DFT results

- ScCu$_{2}$InO$_{4}$ (C2/m, No. 12), (001) in-plane biaxial strain of -2.25%: B3LYP+D3(BJ)-ATM calculated energy band gap 3.03 eV
- Ga$_{4}$Al$_{2}$P$_{3}$Sb$_{3}$ (Pm, No. 6): r2SCAN0 calculated energy band gap 1.18 eV
- orthorhombic YBa$_{2}$Cu$_{3}$O$_{7}$, (001) in-plane biaxial strain of -1%: r2SCAN+D3(BJ) calculated energy band gap 0.00 eV
- marcasite-type RuAs2 (Pnnm), +1.5% uniaxial strain along [010], other dimensions held: HSE06+D3(BJ)-ATM calculated energy band gap 1.12 eV; vs lab value: unstrained RuAs2 (Pnnm): band gap = 0.69 eV (powder, temperature-dependent resistivity)
- Al4SnSiO10 (Amm2): HSE06@PBE calculated energy band gap 5.53 eV
- Hf$_{5}$GaSn$_{3}$ (P6$_{3}$/mcm, No. 193): rev-vdW-DF2 calculated energy band gap 0.00 eV
- MnZnSe$_{2}$ (P3m1, No. 156): DFT (PBEsol) calculated energy band gap 0.17 eV
- NaFeSn2O6 (C2/c), no spin: rSCAN calculated energy band gap 0.00 eV
- RbLiTa2O6 (Pmm2), -1% uniaxial strain along [100]: DFT (PBE) calculated energy band gap 2.23 eV
- Cs$_{2}$AgYF$_{6}$ (Fm$\bar{3}$m, No. 225): GW (G0W0 from PBE) calculated energy band gap 6.29 eV
- Ge$_{2}$BC$_{2}$ (I4/mmm, No. 139): optB88-vdW calculated energy band gap 0.00 eV
- ordered Zn$_{0.5}$Cd$_{0.5}$Se (P3m1, No. 156): hybrid DFT (HSE06) calculated energy band gap 1.67 eV; vs lab value: Zn0.5Cd0.5Se (alloy, F-43m): band gap = 2.1 eV (experimental value quoted from Adachi's 2009 compilation)